Simulation summary

We ran DFT (r2SCAN) on GeC$_3$O$_8$ (C2) and found that its theoretical band-gap energy is 5.04 eV. When Ruddlesden-Popper Ba$_2$SnO$_4$ ((110) biaxial strain, ε = +3%) is calculated with BLYP, the strain-induced change in total energy is 17.26 meV per atom and the mean in-plane stress σ$_∥$ (positive = tensile) is 4.856 GPa. We ran r2SCAN+SOC on Ba$_6$AgIn (P$\bar{6}$m2) (pressurized to 0.5 GPa) and found that its N(E) within ~0.2 eV of E$_F$ is 1.292 states/eV per atom. We ran PBE+D3(BJ) on InGaSe2 (P-3m1) and found that its hole effective mass m$_h$* harmonically averaged over directions is 0.139 m0, its shear modulus (VRH average) is 16.02 GPa, its Hill-averaged Young's modulus is 40.39 GPa, its C11 is 73.91 GPa and its C12 is 22.35 GPa. When Pb$_3$Sn$_2$TiO$_9$ (Pm) ((001) biaxial strain, ε = +1.6%) is calculated with DFT (PBEsol), the first-shell Pb bond distance (max.) is 2.718 Å and the strain along the (001) plane normal is -1.289 %. We ran DFT (r2SCAN) on an ultrathin sheet of Bi$_2$S$_3$ and found that its length of lattice vector a is 4.028 Å, its average nearest-neighbour interatomic distance is 2.781 Å, its thickness t measured between outermost atomic centres is 6.607 Å, its minimum distance from S to its nearest neighbors is 2.729 Å and its first-shell S bond distance (max.) is 2.987 Å. When Al$_2$Cu (P$\bar{3}$m1) is calculated with EAM (force field) (remark: doubtful: it relaxed to a cell whose proportions differ from the given one's by over 8%; without LO-TO splitting), the top zone-centre optical mode is 328 cm^-1. We ran PBE0@PBE on α-PbO (P4/nmm) ((001) biaxial strain, ε = +0.75%) and found that its theoretical min. direct gap is 3.977 eV. Measurements on unstrained PbO (P4/nmm) find a smallest direct gap of 2.84 eV (300 K, optical absorption). When CdZrNi2In (Cmmm) (+1% uniaxial strain along [001], other dimensions held) is calculated with DFT (PBEsol), the N(E) within ~0.2 eV of E$_F$ is 0.616 states/eV per atom. We ran LAK on MoB$_2$ (P6$_3$/mmc) and found that its N(E) within ~0.4 eV of E$_F$ is 0.269 states/eV per atom. When Fe2CoPd (P4/mmm) is calculated with DFT (PBEsol), the atomic volume is 12.1 Å^3/atom. When Zn3PAs (Cmme) is calculated with PET-OMAD-S (machine-learned potential), the atomic volume is 18.8 Å^3/atom.